formula; symmetry; system; experimental value; functional; remark; result
La2Y2PtCu3; Cm; -; -; BEEF-vdW; doubtful: it includes the strain energy of another functional's geometry; energy relative to the Pmm2 order with 75% unlike pairs -2.643 meV/atom
TiTaCo3Ir; R3m; -; -; DFT-PBEsol; -; "lattice constant a 4.700 Å; lattice constant c 12.10 Å; density 12.87 g/cm³; mean distance to the nearest neighbour 2.494 Å"
CrB-type NbB; -; +2.25% biaxial strain in the (001) plane; unstrained NbB (Cmcm): volume = 11.39 Å³/atom (diffraction); DFT-PBEsol; -; volume 11.6 Å³ per atom
NiAgCuAl; Pmmm; +2% biaxial strain in the (001) plane; -; DFT-r2SCAN; -; "lattice constant a 3.588 Å; lattice constant b 3.858 Å; lattice constant c 3.861 Å; density 7.987 g/cm³; mean distance to the nearest neighbour 2.634 Å; shortest distance from Ni to its first shell of neighbours 2.634 Å"
Hf4Co2NiPt; Pm; at 10 GPa; -; DFT-r2SCAN; -; "longest distance from Ni to its first shell of neighbours 2.682 Å; change in volume -5.069 %"
B1 CdO; -; +1% biaxial strain in the (001) plane; -; v2-sregTM; -; "density of states within about 0.2 eV of the Fermi level 0.187 states/eV per atom; mean Fermi velocity 2.094 10⁵ m/s"
BaPtGe; P213; -; a = 6.747 Å (chiral cubic, single crystal, 300 K, x-ray diffraction); DFT-r2SCAN; -; "lattice constant a 6.790 Å; density 8.593 g/cm³; mean distance to the nearest neighbour 2.693 Å"
SrTaF7; P21/m; -; -; DFT-r2SCAN; -; volume 13.1 Å³ per atom
BiSbSTe2; Cm; -; -; LAK; doubtful: it includes the strain energy of another functional's geometry; energy of formation 0.16 eV per atom
ZnO2; Fm-3m; -; -; PET-OMAD-S (machine-learned potential); -; volume 9.7 Å³ per atom
Hf3VN; C2/m; -; -; DFT-r2SCAN; -; energy of formation -0.72 eV per atom
Zr3Fe2Cu; Cmmm; +1% biaxial strain in the (001) plane; -; PET-OMat-S (machine-learned potential); -; volume 16.6 Å³ per atom
Ca6Tl2O; Fm-3m; -; -; DFT-PBEsol; -; lowest optical phonon at the zone centre (negative if imaginary) -40.97 cm⁻¹
LiCuPb2Cl6; R3; -; -; DFT-PBEsol; doubtful; hole mass (harmonic mean over directions) 4.239 m_e
La2Ni4ZnGa3; P-4m2; +2.4% uniaxial strain along [110]; -; DFT-PBEsol; -; volume 16.9 Å³ per atom
Mn3Sn2S2; R-3m; -; -; SevenNet-l3i5 (machine-learned potential); -; energy of formation -0.37 eV per atom